Simulation summary

Calculations on monoclinic C10H10Br4N2Pt (space group C2/m) (shear strain of +1.5% between the [001] and [010] directions) with HSE06+D3 yield a computed band gap of 1.76 eV.

Calculations on cubic Pt2Cu (space group Fd-3m) with GGA-PBEsol yield a computed band gap of 0.00 eV.

With HSE, we obtain for rhombohedral ordered Sn1.5GeSi0.5N4 (space group R3m) a computed band gap of 1.95 eV.

With r²SCAN, we obtain for tetragonal Hf4Pd2AgAu5 (space group I4mm) (ordered I4mm structure with 50% unlike-atom pairs) a computed band gap of 0.00 eV.

With PBEsol+DMFT, we obtain for tetragonal CrRhPd6 (space group P4/mmm) (biaxially strained by -3% in the (110) plane, cell otherwise fixed) a computed band gap of 0.00 eV.

Calculations on monoclinic ordered GeSe0.5Te0.5 (space group Cm) with HSE yield a computed band gap of 0.95 eV.

With r²SCAN, we obtain for monoclinic MoRu6 (space group C2/m) (under biaxial strain of -2.4% in the (001) plane) a computed band gap of 0.00 eV.

With MS2, we obtain for rhombohedral CdAlAsTe (space group R3m) a computed band gap of 0.76 eV.

With GGA-PBEsol, we obtain for trigonal YZn2O6 (space group P-31m) a computed band gap of 0.00 eV.

With r²SCAN, we obtain for cubic BeTiIrAl (space group F-43m) a computed band gap of 0.89 eV.

Calculations on rhombohedral Cd7Se3Te4 (space group R3m) (fixed Cd7S3Te4 cell) with mBEEF yield a computed band gap of 0.75 eV.

Calculations on Rb2TeCl4Br2 (space group I4/mmm) (-1.6% uniaxial strain along [110]) with HSE yield a computed band gap of 2.99 eV.

With mBEEF, we obtain for hexagonal Hf6PdGa2 (space group P-62m) a computed band gap of 0.00 eV.

Calculations on monoclinic ordered LiSn0.5Ge0.5S2 (space group Cm) (biaxially strained by -1.5% in the (100) plane, cell otherwise fixed) with LAK yield a computed band gap of 2.49 eV.

In experiments on Cs2TeI6 (Fm-3m), the optical gap is 1.5 eV (powder, 300 K, UV-visible absorption onset). With DD-r2SCANH, we obtain for vacancy-ordered double perovskite Cs2TeI6 a computed band gap of 2.57 eV.

With r²SCAN, we obtain for monoclinic Co3Ru2Si5 (space group C2/m) a computed band gap of 0.00 eV.

Calculations on tetragonal ordered Ga0.25Sc0.25In0.5N (space group I-4m2) with GGA-PBEsol (remark: doubtful: the gap is so narrow that the bands may be crossed or inverted) yield a computed band gap of 0.07 eV.

Calculations on Ag2HgSiSe4 (space group I-42m) with GGA-PBEsol yield a computed band gap of 0.00 eV.

Calculations on tetragonal TaVP2O10 (space group P4mm) with TPSS yield a computed band gap of 1.58 eV.

With GGA-PBEsol, we obtain for rhombohedral ScTlSe2 (space group R-3m) a computed band gap of 0.32 eV.

Calculations on SiSSe (space group Ima2) with optB88-vdW yield a computed band gap of 1.97 eV.

Calculations on cubic PbHg3S4 (space group P-43m) with DFT-LDA yield a computed band gap of 0.54 eV.

Calculations on trigonal NaLi2LaP2 (space group P-3m1) with vdW-DF2 yield a computed band gap of 0.98 eV.

With HSE, we obtain for CuCoSnSe4 (space group Imma) (+1% biaxial strain in the (001) plane) a computed band gap of 0.77 eV.

With HSE, we obtain for monoclinic PtVMoS6 (space group Cm) (pressure: 4 GPa) a computed band gap of 0.00 eV.

Calculations on orthorhombic ordered Ta0.5Nb0.5 (space group Pmm2) with HISS yield a computed band gap of 0.00 eV.

Calculations on Fe2CoGe (space group F-43m) (+1% biaxial strain in the (110) plane) with MS-B86bl yield a computed band gap of 0.00 eV.

With PBE0, we obtain for PbLaAgSe3 (space group P21/m) a computed band gap of 2.69 eV.

Calculations on Na3VTe4 (space group R3m) (at 6 GPa) with GGA-PBEsol yield a computed band gap of 0.00 eV.

Calculations on orthorhombic Nb5Ag (space group Cmmm) (ε_[001] = -1.6%, uniaxial) with r²SCAN yield a computed band gap of 0.00 eV.

Measurements on Mg2GeO4 (spinel, Fd-3m) find an optical gap of 5.1 eV (film, spectroscopic ellipsometry). Calculations on tetragonal Mg2GeO4 (space group I-42d) (under biaxial strain of -1.5% in the (001) plane) with GGA-PBEsol yield a computed band gap of 3.32 eV.

With HSE, we obtain for cubic InSnBi (space group P-43m) (fixed AuSnBi cell) a computed band gap of 0.00 eV.